Calculated properties

When a neutral Al vacancy (13-fold site) in YMn2Al5 (I4/mmm) (32-atom cell) is calculated with HSE12s, the density of states within about 0.4 eV of the Fermi energy is 0.326 states/eV per atom, the spin polarization around the Fermi energy is -28.25 %, the total spin magnetic moment of the cell is 30.82 Bohr magnetons and the largest single-site spin moment (m_max) is 4.236 Bohr magnetons.
When orthorhombic PVO4 (Cmcm) is calculated with HSE (remark: not the ground state), the theoretical largest Eg near the Fermi energy is 2.891 eV, the theoretical energy of the lowest unoccupied state relative to the highest occupied state is 2.891 eV and the largest single-site spin moment (m_max) is 1.648 Bohr magnetons. As measured, it has an ordered moment of 0.8 μB (for V, at 2 K, by neutron diffraction, on a powder).